With DFT (PBEsol), we obtain for RbNaCdO2 (space group C2/c) a theoretical band gap of 1.21 eV. With HISS, we obtain for BaZnBiSb (space group I4/mmm) a theoretical band gap of 0.00 eV. With hybrid DFT (HSE06), we obtain for antifluorite Mg2Ge a theoretical band gap of 0.52 eV. In the lab, it shows a band gap of 0.54 eV (antifluorite, 298 K). With DFT (r2SCAN), we obtain for a (100)-oriented Nb8In surface (space group I4/mmm) (thickness t = 19.7 Å) a theoretical band gap of 0.00 eV. With HSEsol, we obtain for Li2ZnCdAs2 (space group P-4m2) a theoretical band gap of 1.06 eV. With hybrid DFT (HSE06), we obtain for a (110)-oriented Rb2Cd2SSe2 surface (space group C2/m) (thickness t = 8.1 Å) a theoretical band gap of 2.71 eV. With HISS, we obtain for the (101) surface of BaMg2Bi2 (space group I4/mmm) (4.4 Å film) a theoretical band gap of 1.28 eV. Calculations on the (110) surface of ZrTiPdIn (space group P4mm) (12.8 Å film) with DFT (PBEsol) yield a theoretical band gap of 0.00 eV. With hybrid DFT (HSE06), we obtain for a (010)-oriented Sc6Te2Se surface (space group C2/m) (thickness t = 5.7 Å) a theoretical band gap of 0.00 eV. Calculations on a (010)-oriented ScSbTe surface (space group Pnma) (thickness t = 8.1 Å) with BEEF-vdW yield a theoretical band gap of 0.00 eV. Calculations on a (100)-oriented BaCrO4 surface (space group I4_1/amd) (thickness t = 11.7 Å) with hybrid DFT (HSE06) yield a theoretical band gap of 4.06 eV. When bulk BaCrO4 (Pnma) is measured, the band gap is 2.63 eV. With rev-vdW-DF2, we obtain for a (010)-oriented GaAl2N3 surface (space group Cc) (thickness t = 9.4 Å) a theoretical band gap of 2.36 eV. Experimentally, GaAl2N3 (alloy, P63mc) has a band gap of 4.87 eV (film, optical transmittance and reflectance).